First-principles data

crystal	symmetry	case	experimental value	functional	remark	atomic volume [Å³ per atom]
CdMg2	Fm-3m	-	-	PBEsol	doubtful	25
Ga3NiSr	Cmcm	-	-	PBE	-	20
C2NbSi	P3m1	+0.75% uniaxial strain along [1-100]	-	PBEsol	-	12
cubic LAO	-	+3% uniaxial strain along [111]	unstrained LaAlO3 (Pm-3m): volume 11.11 Å³/atom (diffraction)	LDA	-	11
AlMoTi	F-43m	-	-	WC	-	18
Co8NbTiW2	P3m1	+1.5% biaxial strain in the (11-20) plane	-	PET-OMat-S (machine-learned potential)	-	12
Ti2ZrMoS8	C2/m	-	-	GFN1-xTB (tight binding)	-	20
SnGe	R-3m	+1.5% biaxial strain in the (0001) plane	-	GFN1-xTB (tight binding)	-	29
WMoN2	P3m1	-0.75% biaxial strain in the (0001) plane	-	PET-OMat-S (machine-learned potential)	-	10
Pd2Ni2SiGe3	Pm	-1.5% uniaxial strain along [100]	-	MACE-MPA-0 (machine-learned potential)	-	15
Ge3N2	R-3m	-	-	PBE	-	13
hafnium monosilicide	P6_3/mmc	started as NiAs type	HfSi (Pnma): volume 16.97 Å³/atom (diffraction)	PBE	-	20
O8Si3Sn	C2/m	-1% biaxial strain in the (010) plane	-	PBE	-	9
ditantalum nitride	I4_1/amd	-	-	SevenNet-l3i5 (machine-learned potential)	-	14
GaAl2InO6	Cm	+2% biaxial strain in the (001) plane	-	MACE-MPA-0 (machine-learned potential)	-	11
La2PdCuSb4	P-4m2	+1.5% biaxial strain in the (001) plane	-	PET-MAD-S 1.6 (machine-learned potential)	-	26
Br2K2Na2O	I4/mmm	-	-	SevenNet-l3i5 (machine-learned potential)	-	30
wurtzite GaAs	P63mc	-	GaAs (F-43m): volume 22.59 Å³/atom (diffraction)	LDA	-	22
TiMoC2	R-3m	at 9 GPa	-	PBE	-	10
CN2NbTi2	Amm2	+0.5% biaxial strain in the (100) plane	-	PET-OMAD-S (machine-learned potential)	-	10
BiPbSbSn	R3m	-	-	PET-OMat-S (machine-learned potential)	-	37
C3Si2	R-3m	-	-	GFN1-xTB (tight binding)	-	10
CoCrO3	R32	-	-	PET-OMat-S (machine-learned potential)	-	9
TaV2W3	Cmmm	-0.75% uniaxial strain along [100]	-	LDA	-	15
La2N2S2Sn	P-6m2	-	-	PBE	-	21
Ca3In	Fm-3m	+1.5% biaxial strain in the (111) plane	-	r²SCAN	-	33
Ni3Te3Tl	P6_3/m	-	-	LDA	-	21
FeO	Fm-3m	+2% biaxial strain in the (001) plane	unstrained FeO (Fm-3m): volume 10.12 Å³/atom (298 K, diffraction)	LDA	-	9
NbTaV2Si4	Pmmm	at 16 GPa	-	WC	-	13
Pd5CoSi2Ge	Amm2	-	-	PBEsol	-	14
Ca2O6SbTa	I4/m	-	-	PBE	-	14
Sb2Se2Te	R-3m	+2% biaxial strain in the (0001) plane	unstrained Sb2Se2Te (R3m): volume 28.79 Å³/atom (diffraction)	PBE+D3(BJ)	-	28